With r2SCAN+U, we obtain for alpha-CrF4 a maximum local magnetic moment of 1.55 μB, a saturation magnetic polarisation J_s of 0.00 T and an E(lowest non-FM order) − E(FM) of -14 meV per magnetic atom.
With r2SCAN+U+rVV10, we obtain for monoclinic Cr2F5 (space group C2/c, no. 15) a maximum local magnetic moment of 3.06 μB, a saturation magnetic polarisation J_s of 0.00 T and an E(lowest non-FM order) − E(FM) of -8 meV per magnetic atom. When it is measured, the ordered moment is 3.59 μB (for Cr, 2 K, neutron powder diffraction).
Calculations on Mn2VSbO6 (space group R-3) with r2SCAN+U (remark: the magnetic order is undecided) yield a maximum local magnetic moment of 4.18 μB, a saturation magnetic polarisation J_s of 0.00 T and an absolute spin polarisation at the Fermi level of 0.0 %.
Calculations on monoclinic SrCrRhO4 (space group P2_1/m, no. 11) with r2SCAN+U yield a maximum local magnetic moment of 2.47 μB, a saturation magnetic polarisation J_s of 0.00 T and an E(lowest non-FM order) − E(FM) of -14 meV per magnetic atom.
With DFT-r2SCAN, we obtain for tetragonal KBa2FeSe4 (space group I-42m, no. 121) a maximum local magnetic moment of 3.68 μB, a saturation magnetic polarisation J_s of 0.00 T and an E(lowest non-FM order) − E(FM) of -3 meV per magnetic atom.
With DFT-PBEsol, we obtain for cubic Cu3Mg4HfO12 (space group Im-3, no. 204) a maximum local magnetic moment of 0.22 μB, a saturation magnetic polarisation J_s of 0.18 T, an absolute spin polarisation at the Fermi level of 100 % and an E(lowest non-FM order) − E(FM) of 6 meV per magnetic atom.
Calculations on CrAsS (space group Pmn21) with DFT-r2SCAN yield a maximum local magnetic moment of 2.80 μB, a saturation magnetic polarisation J_s of 0.65 T and an E(lowest non-FM order) − E(FM) of 9.6 meV per magnetic atom.
With DFT-r2SCAN, we obtain for hexagonal GdSc2B6 (space group P6/mmm, no. 191) a maximum local magnetic moment of 7.12 μB, a saturation magnetic polarisation J_s of 0.89 T, an absolute spin polarisation at the Fermi level of 0.0 % and an E(lowest non-FM order) − E(FM) of 0.0 meV per magnetic atom.
Calculations on V7B6S6 (space group R-3) with DFT-PBE yield a maximum local magnetic moment of 1.57 μB, a saturation magnetic polarisation J_s of 0.10 T, an absolute spin polarisation at the Fermi level of 31 % and an E(lowest non-FM order) − E(FM) of 9 meV per magnetic atom.
Calculations on orthorhombic LiRuWO6 (space group Pbcn, no. 60) with HSE06+D3 yield a maximum local magnetic moment of 1.47 μB, a saturation magnetic polarisation J_s of 0.00 T and an E(lowest non-FM order) − E(FM) of -88 meV per magnetic atom.
Calculations on orthorhombic EuPd2Al (space group Cmcm, no. 63) with DFT-r2SCAN yield a maximum local magnetic moment of 6.78 μB, a saturation magnetic polarisation J_s of 1.02 T, an absolute spin polarisation at the Fermi level of 39 % and an E(lowest non-FM order) − E(FM) of 2 meV per magnetic atom.
Calculations on rhombohedral Bi2Ni3Mn2O12 (space group R3, no. 146) with DFT-r2SCAN yield a maximum local magnetic moment of 2.64 μB, a saturation magnetic polarisation J_s of 0.46 T and an E(lowest non-FM order) − E(FM) of -20.1 meV per magnetic atom.
With DFT-r2SCAN, we obtain for tetragonal Mn4PdAu (space group P4/mmm, no. 123) a maximum local magnetic moment of 3.98 μB, a saturation magnetic polarisation J_s of 0.00 T, an absolute spin polarisation at the Fermi level of 0.0 % and an E(lowest non-FM order) − E(FM) of -333 meV per magnetic atom.
With DFT-r2SCAN, we obtain for orthorhombic CrRu (space group Cmcm, no. 63) a maximum local magnetic moment of 2.86 μB, a saturation magnetic polarisation J_s of 0.00 T, an absolute spin polarisation at the Fermi level of 0.0 % and an E(lowest non-FM order) − E(FM) of -257 meV per magnetic atom.
With DFT-r2SCAN, we obtain for triclinic CoMn2TaO6 (space group P1, no. 1) a maximum local magnetic moment of 3.97 μB, a saturation magnetic polarisation J_s of 0.22 T and an E(lowest non-FM order) − E(FM) of -54 meV per magnetic atom.
With r2SCAN+U, we obtain for orthorhombic ZnFeVO4 (space group Imma, no. 74) a maximum local magnetic moment of 3.97 μB, a saturation magnetic polarisation J_s of 0.47 T and an E(lowest non-FM order) − E(FM) of -64 meV per magnetic atom.
Calculations on cubic Eu3AsI3 (space group I4_132, no. 214) with r2SCAN+rVV10 (remark: the magnetic order is undecided) yield a maximum local magnetic moment of 6.86 μB, a saturation magnetic polarisation J_s of 0.96 T and an absolute spin polarisation at the Fermi level of 100 %.
With DFT-r2SCAN, we obtain for orthorhombic Ba2Fe3NiAs4 (space group Ibam, no. 72) a maximum local magnetic moment of 2.85 μB, a saturation magnetic polarisation J_s of 0.00 T, an absolute spin polarisation at the Fermi level of 0.0 % and an E(lowest non-FM order) − E(FM) of -222 meV per magnetic atom.
Calculations on CsNiO2 (space group C2/m) with r2SCAN+U (remark: the magnetic order is undecided) yield a maximum local magnetic moment of 0.82 μB, a saturation magnetic polarisation J_s of 0.13 T and an E(lowest non-FM order) − E(FM) of 0.0 meV per magnetic atom.
Calculations on tetragonal Rb2WBr6Cl (space group I4_1/amd, no. 141) with DFT-r2SCAN yield a maximum local magnetic moment of 0.69 μB, a saturation magnetic polarisation J_s of 0.03 T and an E(lowest non-FM order) − E(FM) of 7 meV per magnetic atom.
Calculations on NiNb3Se6 (space group P6322) with DFT-PBE yield a maximum local magnetic moment of 0.81 μB, a saturation magnetic polarisation J_s of 0.00 T, an absolute spin polarisation at the Fermi level of 0.0 % and an E(lowest non-FM order) − E(FM) of -13 meV per magnetic atom.
Calculations on monoclinic CsCoFeO4 (space group C2, no. 5) with r2SCAN+U yield a maximum local magnetic moment of 3.54 μB, a saturation magnetic polarisation J_s of 0.00 T and an E(lowest non-FM order) − E(FM) of -553.7 meV per magnetic atom.
With DFT-r2SCAN, we obtain for UB2C (space group Pmma) a maximum local magnetic moment of 1.46 μB, a saturation magnetic polarisation J_s of 0.00 T, an absolute spin polarisation at the Fermi level of 0.0 % and an E(lowest non-FM order) − E(FM) of -60 meV per magnetic atom.
With DFT-r2SCAN, we obtain for LiCoO2 (space group C2) (remark: the magnetic order is undecided) a maximum local magnetic moment of 2.66 μB, a saturation magnetic polarisation J_s of 0.29 T and an E(lowest non-FM order) − E(FM) of 2 meV per magnetic atom.